Calculated properties

1. YSc2InN4 [Pmmm], S substituting for N (next to 2 In, 2 Sc and 2 Y), 1 in 16: AM05 calculated widest DOS gap near the Fermi level E_F 0.750 eV, calculated gap between the highest occupied and lowest unoccupied levels 0.000 eV
2. GaP [#166], +0.75% biaxial strain in the (0001) plane: HSE06@PBE calculated widest DOS gap near the Fermi level E_F 1.462 eV, calculated gap between the highest occupied and lowest unoccupied levels 1.462 eV [observed: unstrained GaP (zincblende, F-43m): band gap 2.3 eV (300 K)]
3. ZnMgO2 [#12], neutral vacancy on the O sublattice (V_O) (next to 3 Mg and 3 Zn), 32 atoms/cell: AM05 calculated widest DOS gap near the Fermi level E_F 2.095 eV, calculated gap between the highest occupied and lowest unoccupied levels 2.095 eV [observed: ZnMgO2 (alloy, P63mc): band gap 4.5 eV (film)]
4. Mo4S5Se3 [P3m1]: HSE06@PBE calculated widest DOS gap near the Fermi level E_F 1.011 eV, calculated gap between the highest occupied and lowest unoccupied levels 1.011 eV
5. K3CsIBr3 [#221], neutral vacancy on the Cs sublattice (V_Cs), 32 atoms/cell: PBE0 (remark: doubtful: the run may have ended in a false, metastable or unconverged electronic or spin state) calculated widest DOS gap near the Fermi level E_F 3.422 eV, calculated gap between the highest occupied and lowest unoccupied levels 2.429 eV, largest local spin magnetic moment μ_spin 0.142 μB
6. Ga5PAs4 [Cm]: HSE06@PBE calculated widest DOS gap near the Fermi level E_F 1.480 eV, calculated gap between the highest occupied and lowest unoccupied levels 1.480 eV [observed: GaP0.2As0.8 (alloy, F-43m): band gap 1.65 eV (300 K, direct, electroreflectance)]
7. SnSi5C6 [Cm]: revTPSS calculated widest DOS gap near the Fermi level E_F 1.770 eV, calculated gap between the highest occupied and lowest unoccupied levels 1.770 eV
8. Mg2SrAs2 [#164], Li on the Mg site (Li_Mg), -3% biaxial strain in the (0001) plane (indexed on the ordered cell), 1 in 12: DFT-PBEsol calculated widest DOS gap near the Fermi level E_F 1.375 eV, calculated gap between the highest occupied and lowest unoccupied levels 0.000 eV